| crystal | symmetry | case | method | remark | result | expt. |
|---|---|---|---|---|---|---|
| β-Ta2H | C222 | cell setting with a < b < c | RPBE | - | lattice constant a 3.453 Å; lattice constant b 4.793 Å; lattice constant c 4.816 Å | a = 3.359, c = 3.398 Å (β, pseudo-cubic cell, gamma 90.5 deg, on the paper's own axes) |
| wurtzite-structure AlN containing 16.7 at.% zinc and 16.7 at.% hafnium relative to total cations | - | (0001) film, -2% biaxial strain, one Al32Zn8Hf8N48 SQS | r2SCAN+rVV10 | not checked against measurements | lattice constant a 3.149 Å; lattice constant c 5.144 Å | - |
| polar orthorhombic (Pca21) HfO2 with Nd on 6.25% of the cation sites and compensating vacancies on 1.56% of the O sites | - | (001) film, +2% biaxial strain, one Hf30Nd2O63 SQS | r2SCAN+rVV10 | not checked against measurements | lattice constant a 5.363 Å; lattice constant b 5.141 Å; lattice constant c 5.025 Å | - |
| Rh | Fm-3m | - | r2SCAN | - | lattice constant a 3.800 Å | a = 3.8 Å (fcc) |
| polar orthorhombic (space group No. 29) ZrO2 with Sn on 3.12% of cation sites and uncompensated V_O on 3.12% of the O sublattice | - | stress-free, Zr31SnO62 SQS supercell, one configuration | HSE06 | not checked against measurements | lattice constant a 5.281 Å; lattice constant b 5.053 Å; lattice constant c 5.092 Å | - |
| LiC6 | P6/mmm | - | r2SCAN | - | lattice constant a 4.3052 Å; lattice constant c 3.6817 Å | a = 4.32, c = 3.7 Å (in situ neutron powder diffraction) |
| polar o-ZrO2 with 6.25% of the cations replaced by Ce | - | (001) film, 0% biaxial strain, one Zr30Ce2O64 SQS | r2SCAN | not checked against measurements | lattice constant a 5.305 Å; lattice constant b 5.098 Å; lattice constant c 5.125 Å | - |
| Na2Li5Sn4 | R-3m | - | r2SCAN | - | lattice constant a (hexagonal axes) 4.925 Å; lattice constant c (hexagonal axes) 73.004 Å | - |
| w-AlN:Gd with Gd at 41.7% of cation sites | - | stress-free, Al28Gd20N48 SQS supercell, one configuration | LDA | not checked against measurements | lattice constant a 3.392 Å; lattice constant c 5.231 Å | - |
| wurtzite-structure AlN containing 16.7 at.% boron and 16.7 at.% lutetium relative to total cations | - | stress-free, Al32B8Lu8N48 SQS supercell, one configuration | r2SCAN | not checked against measurements | lattice constant a 3.162 Å; lattice constant c 4.930 Å | - |
| BaTiO3 (perovskite) | - | (111) film clamped to the lattice of SrRuO3, space group R3m, pseudocubic axes a ≤ b ≤ c | PBEsol | not checked against measurements | lattice constant a 3.945 Å; lattice constant b 3.945 Å; lattice constant c 3.945 Å; volume per formula unit 61.35 Å³; mean bond angle at the anions that join octahedra 173.9 degrees; largest deviation of a cell angle from 90° 1.3 degrees | - |
| zinc blende ZnO with Cd on 4.17% of the cation sites | - | stress-free, one quasi-random Zn46Cd2O48 cell | LDA | not checked against measurements | lattice constant a 4.510 Å | - |
| Nd-substituted AlN in the zinc blende structure, with a Nd cation site fraction of 25% | - | stress-free, Al36Nd12N48 SQS supercell, one configuration | PBEsol | not checked against measurements | lattice constant a 4.629 Å | - |
| wurtzite GaN with Mg on 8.33% of the cation sites and Ti on 8.33% of the cation sites | - | (0001) film at 0% biaxial strain, one quasi-random Ga40Mg4Ti4N48 cell | PBEsol | not checked against measurements | lattice constant a 3.209 Å; lattice constant c 5.183 Å | - |
| wurtzite AlN with Mg on 4.17% of the cation sites and Sn on 4.17% of the cation sites | - | stress-free, one quasi-random Al44Mg2Sn2N48 cell | HSE06 | not checked against measurements | lattice constant a 3.130 Å; lattice constant c 5.006 Å | - |
| anatase TiO2:Sc,F (2 Sc replacing Ti, 2 F replacing O, 8-formula-unit cell) | - | most stable of the configurations tested, unstressed C2/m structure, axes as in ideal anatase with a ≤ b | PBEsol | not checked against measurements | lattice constant a 3.791 Å; lattice constant b 3.848 Å; lattice constant c 9.878 Å; volume per formula unit 36.02 Å³; largest deviation of a cell angle from 90° 1.3 degrees | - |
| wurtzite ZnO with Mg on 50% of the cation sites | - | (0001) film at -1% biaxial strain, one quasi-random Zn24Mg24O48 cell | r2SCAN | not checked against measurements | lattice constant a 3.222 Å; lattice constant c 5.206 Å | - |
| layered hexagonal (held flat) GaN | - | stress-free | r2SCAN | - | lattice constant a 3.300 Å; lattice constant c 4.757 Å | - |
| rutile TiO2 supercell (8 formula units) containing 1 oxygen vacancy and 2 Sc substituting for Ti | - | lowest arrangement found, (110) film clamped to the lattice of RuO2, space group Imm2, the ideal rutile cell's axes a ≤ b | PBEsol | not checked against measurements; for one orientation of the dopants | lattice constant a 4.575 Å; lattice constant b 4.575 Å; lattice constant c 3.096 Å; volume per formula unit 32.21 Å³; largest deviation of a cell angle from 90° 6.2 degrees | - |
| polar orthorhombic (Pca21) ZrO2 with Gd on 6.25% of the cation sites and compensating vacancies on 1.56% of the O sites | - | (001) film, +1% biaxial strain, one Zr30Gd2O63 SQS | r2SCAN+rVV10 | not checked against measurements | lattice constant a 5.330 Å; lattice constant b 5.139 Å; lattice constant c 5.093 Å | - |
| zinc blende AlN with Sc on 50% of the cation sites | - | stress-free, one quasi-random Al24Sc24N48 cell | r2SCAN+rVV10 | - | lattice constant a 4.614 Å | - |
| Ba2Pd | Pnma | b is the shortest and c the longest lattice vector | r2SCAN | - | lattice constant a 8.328 Å; lattice constant b 5.157 Å; lattice constant c 10.612 Å | - |
| cubic zinc-blende AlN with 8.33% of the cations substituted by Ca and 8.33% by Zr | - | stress-free, Al40Ca4Zr4N48 SQS supercell, one configuration | LDA | not checked against measurements | lattice constant a 4.455 Å | - |
| rock salt AlN with B on 12.5% of the cation sites | - | stress-free, one quasi-random Al42B6N48 cell | LDA | not checked against measurements | lattice constant a 4.019 Å | - |